Simulation summary

PET-OMat-S (machine-learned potential) predicts that rhombohedral Pb3SnHgS5 (R3m) has an energy of formation of -0.40 eV/atom.
HSE06@PBE gives YGaN2 (P3m1) a calculated band gap of 2.40 eV.
When As (R-3m) is measured, the highest zone-centre phonon is 256 cm⁻¹ (at room temperature, by Raman spectroscopy, on a single crystal). PBEsol+D3(BJ) predicts that gray As (+2.4% biaxial strain in the (0001) plane) (remark: without LO-TO splitting) has a top optical phonon of 216 cm-1.
HSE gives cubic Ba4Pt (Pm-3m) a volume of 52.8 Å³/atom.